When cubic ZnTiPt2 in Fm-3m, No. 225 is calculated with r2SCAN meta-GGA, the density of states within about 0.2 eV of the Fermi level is 0.612 states/eV per atom and the mean Fermi velocity is 5.017 10⁵ m/s.
We ran DFT (PBEsol) on tetragonal LiMnAs in P4/nmm, No. 129 (uniaxial [110] strain of -1%) and found that its density of states within about 0.2 eV of the Fermi level is 0.410 states/eV per atom, its spin polarisation near the Fermi level is 15.75 %, its largest spin moment on one atom is 1.673 μB, its energy relative to the unstrained cell is 0.941 meV/atom and its uniaxial stress, positive in tension is -1.888 GPa. Measurements on unstrained LiMnAs (tetragonal, antiferromagnetic, P4/nmm) find an ordered moment of 3.72 μB (for Mn, 1.6 K, neutron powder diffraction).
When orthorhombic ZrVMn in Imma, No. 74 is calculated with r²SCAN+rVV10, the density of states within about 0.2 eV of the Fermi level is 0.734 states/eV per atom.
We ran LDA+SOC on trigonal WNbS3Se in P3m1, No. 156 and found that its density of states within about 0.2 eV of the Fermi level is 0.457 states/eV per atom.
We ran DFT (PBEsol) on rocksalt scandium antimonide and found that its density of states within about 0.2 eV of the Fermi level is 0.184 states/eV per atom, its mean Fermi velocity is 6.852 10⁵ m/s, its shear modulus (Hill average) is 37.98 GPa, its Young's modulus (Hill average) is 97.13 GPa, its elastic constant C11 is 173.1 GPa and its elastic constant C12 is 23.12 GPa.
When tetragonal SmPd2Al2 in I4/mmm, No. 139 (lattice fixed to that of SmPd2Ga2) is calculated with DFT (PBE), the density of states within about 0.2 eV of the Fermi level is 1.970 states/eV per atom, the spin polarisation near the Fermi level is 65.88 % and the largest spin moment on one atom is 5.435 μB.
We ran DFT (PBE) on CGe2Si2 in R3m (at 1 GPa) and found that its density of states within about 0.2 eV of the Fermi level is 0.144 states/eV per atom.
We ran AM05 on orthorhombic Ag8S in Immm, No. 71 and found that its density of states within about 0.2 eV of the Fermi level is 0.186 states/eV per atom.
When trigonal Ge2PbC3 in P3m1, No. 156 is calculated with DFT (PBEsol), the density of states within about 0.2 eV of the Fermi level is 0.177 states/eV per atom.
When rhombohedral Ga4NPAs2 in R3m, No. 160 is calculated with DFT (PBEsol), the density of states within about 0.2 eV of the Fermi level is 0.075 states/eV per atom.
We ran DFT (PBEsol) on tetragonal La2MoFePb2 in P-4m2, No. 115 and found that its density of states within about 0.2 eV of the Fermi level is 1.429 states/eV per atom, its spin polarisation near the Fermi level is -23.74 % and its largest spin moment on one atom is 2.317 μB.
We ran DFT (PBEsol) on orthorhombic FeRhPtAl in Pmmm, No. 47 (under 3 GPa pressure) and found that its density of states within about 0.2 eV of the Fermi level is 0.821 states/eV per atom, its mean Fermi velocity is 2.862 10⁵ m/s, its spin polarisation near the Fermi level is -68.06 % and its largest spin moment on one atom is 2.968 μB.
When 211 MAX phase Nb2AlC is calculated with DFT-LDA, the density of states within about 0.2 eV of the Fermi level is 0.390 states/eV per atom.
When monoclinic rhodium silicide in P21/c, No. 14 (uniaxial [001] strain of -1.2%) is calculated with DFT (PBEsol) (remark: doubtful: the average over energy may be far from the value at the Fermi level itself, and can even change the other way), the density of states within about 0.2 eV of the Fermi level is 0.084 states/eV per atom.
We ran DFT (PBEsol) on cubic indium monosulfide in Pm-3m, No. 221 and found that its density of states within about 0.2 eV of the Fermi level is 0.240 states/eV per atom, its mean Fermi velocity is 11.12 10⁵ m/s and its energy relative to the I4/mcm structure is 220.2 meV/atom.
When monoclinic Al2WMo in C2/m, No. 12 is calculated with rSCAN, the density of states within about 0.2 eV of the Fermi level is 0.486 states/eV per atom and the mean Fermi velocity is 6.752 10⁵ m/s.